First-principles data

## chalcopyrite LiGaTe2 (I-42d)
PBE+D3(BJ) results
volume: 29.0 Å³/atom

## hexagonal Pd2Si, -2.4% uniaxial strain along [1-100]
PBEsol results
volume: 13.9 Å³/atom
experiment: unstrained Pd2Si (P-62m): volume = 13.94 Å³/atom (diffraction)

## alpha-quartz SiO2 (P3221)
r2SCAN results
formation energy: -3.02 eV/atom
experiment: formation enthalpy = -911 kJ/mol (α quartz, 298.15 K)

## GeSi2 (Cm), at 2 GPa
HSE06 results
calculated smallest direct gap: 1.095 eV

## Pb6SnSe7 (I4/mmm)
MACE-MPA-0 (machine-learned potential) results
bulk modulus: 44 GPa

## MoTe2, ultrathin sheet, +1.5% uniaxial strain in its plane, at right angles to a shortest lattice vector, other dimensions held
LDA results
calculated band gap: 0.00 eV

## CoIr (Pm, no. 6)
PET-OMat-S (machine-learned potential) results
bulk modulus: 210 GPa

## AlAsGaSb (I212121, no. 24)
HSE06 results
calculated band gap: 1.41 eV

## SeI2 (P42/mnm)
rev-vdW-DF2 results
electron effective mass: 0.42 m_e

## rock-salt NV (Fm-3m, no. 225)
r2SCAN results
bulk modulus: 334 GPa
experiment: NV (Fm-3m): bulk modulus = 267.7 GPa (film, from elastic constants measured by line-focus acoustic microscopy)

## Al2PSb (P-4m2), +2.4% shear strain between [110] and [001]
PBEsol results
energy relative to the unstrained cell: 1.966 meV/atom
shear stress: 1.072 GPa

## InN4Sc3 (R-3m, no. 166), -1.5% uniaxial strain along [0001]
PET-OMAD-S+D3(BJ) (machine-learned potential) results
energy relative to the unstrained cell: 2.740 meV/atom
uniaxial stress, positive in tension: -5.127 GPa

## wurtzite GaAs (P63mc)
LDA results
shear modulus (Hill average): 43.67 GPa
Young's modulus (Hill average): 109.9 GPa
energy relative to the zinc blende structure: 12.18 meV/atom
Poisson's ratio (Hill average): 0.258
Vickers hardness (empirical estimate): 6.594 GPa
experiment: GaAs (F-43m): shear modulus = 46.6 GPa, Young's modulus = 117 GPa, Poisson's ratio = 0.244 (isotropic average of measured elastic constants), Knoop hardness = 750 kgf/mm² (300 K)

## L12 NbRu3 (Pm-3m), -2.4% biaxial strain in the (001) plane, other dimensions held
CHGNet 0.3.0 (machine-learned potential) results
lowest optical phonon at the zone centre (negative if imaginary): 67.35 cm⁻¹

## AgAuPd6Sn4 (C2/m, no. 12), -2% biaxial strain in the (001) plane
PBEsol results
density of states within about 0.4 eV of the Fermi level: 0.350 states/eV per atom
energy relative to the unstrained cell: 4.095 meV/atom
mean in-plane stress, positive in tension: -1.708 GPa

## CGe15 (Amm2, no. 38)
SCAN results
density of states within about 0.4 eV of the Fermi level: 0.075 states/eV per atom

## Bi2OTe2 (P4/nmm)
PBE+D3(BJ) results
density: 8.238 g/cm³
mean distance to the nearest neighbour: 2.725 Å
lattice constant a: 4.198 Å
lattice constant c: 15.77 Å
mean distance from the Bi site to its first shell of neighbours: 2.756 Å

## 4H-CSi, started as P63mc (form 1)
PBEsol results
remark: doubtful: it includes the strain energy of another functional's geometry
energy relative to the R3m structure: -0.20 meV/atom

## BiO8Tl2V3 (C2/m, no. 12)
PBE+U results
formation energy: -1.90 eV/atom

## Mn6GaSn (P-6m2), spins ferromagnetic
PBEsol results
lattice constant a: 5.237 Å
lattice constant c: 4.169 Å
density: 8.688 g/cm³
mean distance to the nearest neighbour: 2.475 Å

## HfO2 (P-3m1, no. 164)
LDA results
volume: 13.3 Å³/atom
experiment: HfO2 (P21/c): volume = 11.53 Å³/atom (diffraction)

## Li5Se5Ta (C2/m, no. 12)
MACE-MPA-0 (machine-learned potential) results
volume: 21.3 Å³/atom

## Ba3Cr2O9V (P63/mmc, no. 194)
PBE+U results
lattice constant a: 5.695 Å
lattice constant c: 13.99 Å

## LiNa3S4 (P3m1, no. 156), -2% biaxial strain in the (0001) plane
LDA results
volume: 18.6 Å³/atom